Calculated properties

Crystal; Space group; System; Method; Remark; Result; measured
Bi₂O₅(111); No. 15; -; r2SCAN+rVV10; -; surface energy 0.7 J/m2; -
Ga₂Pt₃Si₄(010); No. 59; -; r²SCAN; -; surface energy 1.2 J/m2; -
Zn15PtTe16; I-42m; (110) surface; the study of adsorption in HSE06 (starting from r2SCAN+rVV10's structures); -; adsorption energy of H by HSE06 -0.21 eV; -
Al₂Fe₅Ti; No. 123; -; r²SCAN; -; "density 6.31 g/cm³; energy above competing phases 66 meV/atom; cohesive energy 4.58 eV/atom; states at Fermi level 0.90 per eV per atom"; -
LaNi2As2; P4/nmm; -; r²SCAN; -; "density 7.92 g/cm³; cohesive energy 4.72 eV/atom; states at Fermi level 0.38 per eV per atom"; -
AlZn₇OF₁₅; No. 25; -; r2SCAN+rVV10; -; volume 11 Å³/atom; -
orthorhombic CoSe2; Pnnm; -; r²SCAN; -; magnetic moment 0.3 μB/atom; -
IrNiLaAs₂(101); No. 129; treated as non-magnetic; r²SCAN; -; surface energy 0.9 J/m2; -
Sc2MgC; R-3m; dilute O solute; r²SCAN; -; "heat of solution of O on C's site -7.60 eV; heat of solution of O on C's site at saturation -0.76 eV; change of volume by one atom of O on C's site -12.8 Å³"; -
AlZnLiAs₂; No. 115; -; r²SCAN; -; formation energy -0.6 eV/atom; -
FrScTe2; C2/c; -; r²SCAN; -; volume 46 Å³/atom; -
YN; No. 65; -; r²SCAN; -; volume 16 Å³/atom; YN (Fm-3m): volume 14.65 Å³/atom (diffraction)
Zn₄Sb₂O₉; No. 165; -; HSE06; -; "calculated least direct gap 3.33 eV; calculated band gap with spin-orbit coupling 3.06 eV"; -
In₂SbAs(010); No. 19; -; r2SCAN+rVV10; -; ionization potential 5.1 eV; -
Zn₂RhLu₃N; No. 227; -; PBEsol; -; volume 16 Å³/atom; -
Nb₈BeCa₇F₄₈; No. 1; -; r²SCAN; the magnetic order is undecided; magnetic moment 0.1 μB/atom; -
Sn₂Ho₂O₇ pyrochlore; -; -; r2SCAN+rVV10; 4f moments left out; magnetic moment 0.0 μB/atom; -
Bi₄Y₄CaTe; No. 139; -; r²SCAN; -; volume 32 Å³/atom; -
Pd₃Li; No. 221; -; r²SCAN; -; formation energy -0.2 eV/atom; -
Cs₂S₈O₂₅; No. 1; -; r2SCAN+rVV10; -; formation energy -1.4 eV/atom; -
SnNbTaC; No. 194; -; r²SCAN; -; "density 10.33 g/cm³; energy above competing phases 67 meV/atom; cohesive energy 6.72 eV/atom; states at Fermi level 0.46 per eV per atom"; -
1T-MoS2; P-3m1; (20-21) surface; r2SCAN+rVV10; perhaps lowered by a distortion; surface energy 0.4 J/m2; -
Os₃Zr₃BP₂(101̄0); No. 189; -; PBEsol; -; surface energy 2.4 J/m2; -
SbAs₃Se₆(102̄); No. 11; -; r2SCAN+rVV10; -; surface energy 0.2 J/m2; -
In₃Rh; No. 136; -; r²SCAN; -; volume 22 Å³/atom; -
Mo₃NbO₁₁; No. 14; -; r2SCAN+rVV10; -; magnetic moment 0.0 μB/atom; -
LiSi₃As₃; No. 176; -; r2SCAN+rVV10; -; magnetic moment 0.0 μB/atom; -
Sn₃Na₄GeP₄; No. 160; -; r2SCAN+rVV10; -; energy above competing phases 36 meV/atom; -
ramsdellite TiO₂; -; -; r²SCAN; -; volume 11 Å³/atom; volume 11.43 Å³/atom (diffraction)
PtMgTe(210); No. 216; -; r²SCAN; -; surface energy 0.7 J/m2; -
VTi₃O₆; No. 146; -; SCAN; -; "density 4.70 g/cm³; states at Fermi level 0.17 per eV per atom"; -
Zr₄As₃; No. 220; -; r²SCAN; -; "density 7.20 g/cm³; energy above competing phases 62 meV/atom; cohesive energy 5.66 eV/atom; states at Fermi level 0.62 per eV per atom"; -